DFT results

At the r2SCAN+rVV10 level, Tl₂ThTe₃ in P2₁/m, no. 11 shows a bulk modulus K of 27 GPa. According to DFT (r2SCAN), CdCoO2 in R-3m has a highest magnetic moment on any atom of 2.57 μ_B, a μ_0M of 0.00 T, an absolute spin polarisation at the Fermi level of 0.00 % and an energy of the lowest non-ferromagnetic order relative to the ferromagnetic state of -8.2 meV per magnetic atom. At the r2SCANh level, Ca₂O(SO₄) in P2₁/c, no. 14 shows a volume per atom of 13.0 A^3/atom. According to DFT-PBEsol, BaAg in Cmcm, no. 63 has a volume per atom of 34.2 A^3/atom. Experimentally, BaAg (Pnma) has a volume of 35.86 Å³/atom (diffraction). At the DFT (r2SCAN) level, BaW24Al6B24 in P-42m shows a heat of formation of -0.34 eV/atom. At the DFT (r2SCAN) level, CoGe₄As₂ in P-3m1, no. 164 shows a mass density of 5.42 g/cm³, an E_coh of 3.55 eV/atom and a D(E_F) of 0.324 per eV per atom. At the hybrid DFT (HSE06) level, NaLa₁₂Sn₂VO₂₄ in P1, no. 1 shows a calculated SOC-corrected band gap of 1.95 eV. According to a hydrogen-like model (on r2SCAN's band mass), a substitutional hafnium impurity at the aluminum site (Hf_{Al}) in ZnAl₂GeN₄ in Pmn2₁, no. 31 (remark: a hydrogen-like estimate) has a HSE06 depth of the Hf donor level below the CBM of 0.05 eV and a deepest defect energy level above the VBM or below the CBM, whichever is closer (DFT-HSE06) of 0.05 eV. According to hybrid DFT (HSE06), Ag₂S in P4₃2₁2, no. 96 has a calculated E_g^dir of 0.36 eV. In experiments on Ag2S (monoclinic phase I (distorted anti-PbCl2 type), P21/c), the band gap is 0.9 eV (synchrotron IR transmission). At the DFT (r2SCAN) level, NaHf₃N₄ in P6₃/mmc, no. 194 shows a bulk modulus K of 167 GPa. According to r2SCAN+rVV10, TlTaWMoSe₆ in P-6, no. 174 has a net magnetization of 0.00 Bohr magnetons per atom. According to DFT (r2SCAN), Mg₃WO₆ in R3, no. 146 has a rigidity modulus of 85 GPa and an E of 216 GPa.